When Sn2C in Fm-3m is calculated with LDA, the calculated energy gap is 0.00 eV.

When CaV2O6 in C2/m (-4.5% biaxial strain in the (001) plane) is calculated with r2SCAN, the unit-cell parameter b is 3.472 Å, the cell parameter along the c axis is 7.417 Å, the calculated density is 3.238 g/cm^3, the mean nearest-neighbour distance is 1.763 Å, the distance from oxygen to the closest atom in its first coordination shell is 1.617 Å and the maximum distance from O to its first-shell neighbors is 2.054 Å. As measured, CaV2O6 (C2/m) has a = 10.049, b = 3.671, c = 7.033 Å (powder XRD, on the paper's own axes).

We ran PBEsol on PbSWO6 in P3 and found that its electron band mass is 1.11 mₑ.

We ran PET-OMat-S (machine-learned potential) on MgYZn2Al in I-4m2 and found that its Voigt–Reuss–Hill shear modulus is 18.66 GPa, its Hill Young's modulus EH is 51.05 GPa, its elastic stiffness coefficient c11 is 70.79 GPa, its elastic stiffness coefficient c12 is 67.47 GPa, its elastic stiffness coefficient c13 is 51.62 GPa and its elastic stiffness coefficient c33 is 96.53 GPa.

When Ti4Ga3Si5 in Cm is calculated with r2SCAN, the average distance from the Ti site to its first coordination shell is 2.756 Å.

When Y2NaAgS4 in Pm is calculated with LDA (remark: doubtful: the cell and its end members may not have kept one structure), the enthalpy of mixing ΔH_mix from the P2/m end members YAgS2 and YNaS2 is 11.39 meV atom⁻¹.

When Ca3N2 in C2/m is calculated with PBEsol, the mean atomic volume is 16.8 Å³ per atom.

We ran LDA on ZnGeN2 in I-42d ((001) biaxial strain, ε = -0.5%) and found that its energy difference ΔE with respect to the unstrained lattice is 0.421 meV atom⁻¹ and its mean in-plane stress σ∥ (positive = tensile) is -1.220 GPa.

We ran HSE06 on rock-salt PbTe in Fm-3m (+3.6% uniaxial strain along [111]) and found that its calculated energy gap is 0.85 eV. Experiment gives unstrained PbTe (rock salt, Fm-3m) a band gap of 0.32 eV (300 K).

We ran r2SCAN on L21 HfPd2Sn ((001) biaxial strain, ε = +0.8%) and found that its near-Fermi-level density of states (DOS, window half-width ≈ 0.2 eV) is 0.373 states/eV per atom, its average band velocity magnitude at EF is 5.548 10⁵ m/s, its energy difference ΔE with respect to the unstrained lattice is -0.330 meV atom⁻¹ and its mean in-plane stress σ∥ (positive = tensile) is -0.248 GPa.

When HgSbP in P3m1 is calculated with rVV10, the near-Fermi-level density of states (DOS, window half-width ≈ 0.2 eV) is 0.185 states/eV per atom and the average band velocity magnitude at EF is 5.323 10⁵ m/s.

When ordered Ga0.5Al0.5BN2 in Amm2 ((001) biaxial strain, ε = -1.5%) is calculated with optB86b-vdW, the energy difference ΔE with respect to the unstrained lattice is 5.918 meV atom⁻¹ and the mean in-plane stress σ∥ (positive = tensile) is -7.471 GPa.

We ran PBEsol on ordered Rb0.6Li0.4I in Immm and found that its incompressibility is 14 GPa.

We ran PBEsol+DMFT on PdPtBr6 in R-3 and found that its maximum dynamically screened moment of a d shell in the paramagnetic state is 0.414 Bohr magnetons, its largest equal-time local magnetic moment of any d shell is 0.980 Bohr magnetons and its mass enhancement m*/m is 1.330.

We ran SevenNet-0 (machine-learned potential) on YRhCuZn in F-43m and found that its Voigt–Reuss–Hill shear modulus is 9.91 GPa, its Hill Young's modulus EH is 28.78 GPa, its elastic stiffness coefficient c11 is 108.0 GPa, its elastic stiffness coefficient c12 is 95.35 GPa, its elastic stiffness coefficient c44 is 13.36 GPa and its νH is 0.452.

When ordered In0.75Al0.25Sb in P-4m2 is calculated with r2SCAN, the mean atomic volume is 33.6 Å³ per atom.

When LaFeF6 in Fm-3m ((110) biaxial strain, ε = +1.6%) is calculated with CAM-B3LYP, the maximum local spin moment is 4.292 Bohr magnetons, the energy difference ΔE with respect to the unstrained lattice is 3.705 meV atom⁻¹ and the mean in-plane stress σ∥ (positive = tensile) is 1.866 GPa.

We ran SevenNet-l3i5 (machine-learned potential) on AuGaS2 in I-42m and found that its mean atomic volume is 24.8 Å³ per atom.

We ran PBEsol+DMFT on Nb2Ta2CN2 in Imm2 and found that its maximum dynamically screened moment of a d shell in the paramagnetic state is 0.107 Bohr magnetons, its largest equal-time local magnetic moment of any d shell is 1.671 Bohr magnetons and its mass enhancement m*/m is 1.051.

When Sn5GeSi3C in Cm (under 1 GPa) is calculated with HSE06, the calculated energy gap is 0.00 eV.

When Tl2ZrF6 in P-3m1 (under 7.5 GPa) is calculated with r2SCAN, the frequency of the lowest Γ-point optical mode (negative values denote imaginary frequencies) is 60.40 cm^-1, the mean high-frequency relative permittivity is 3.236, the long-wavelength index of refraction (isotropic average) is 1.799 and the extraordinary minus ordinary refractive index is -0.047.

When Pb6SiO8 in F-43m is calculated with DD-r2SCANH, the calculated Eg^dir is 4.052 eV and the median ħω of optical transitions is 7.258 eV.

When Na2InI3 in Immm is calculated with PBEsol (remark: doubtful: it relaxed to a cell whose proportions differ from the given one's by over 8%), the mean high-frequency relative permittivity is 4.910 and the long-wavelength index of refraction (isotropic average) is 2.216.

When In4NAs3 in Amm2 is calculated with HSE06, the calculated energy gap is 0.00 eV.